Task: estimate the DFT-r2SCAN result for ScVSi (P4/nmm).
Answer: calculated energy gap 0.00 eV

Q: What does DFT-HSE06 give for Cs₂PoF₆ (Cmcm)?
A: The calculated energy gap is 6.22 eV.

Q: What does DFT-HSE06 give for In₃AlAs₂P₂ (Pmc2₁)?
A: The calculated energy gap is 1.54 eV.

Q: What does r2SCAN+rVV10 give for Gd₂FeI₂ (P3̄m1)?
A: The calculated energy gap is 0.00 eV.

Task: estimate the DFT-PBE result for SrSiO3 (P212121).
Answer: calculated energy gap 4.63 eV

When Si (P63/mmc) is measured, the band gap is 1.2 eV (4-layer polytype, optical transmission).
Task: estimate the DFT-HSE06 result for 2H-Si.
Answer: calculated energy gap 0.97 eV

Task: estimate the DFT (LDA) result for VRu4Be3 (Im-3m).
Answer: calculated energy gap 0.00 eV

Q: What does DFT-r2SCAN give for LuIr3B2 (P6/mmm) (no spin)?
A: The calculated energy gap is 0.00 eV.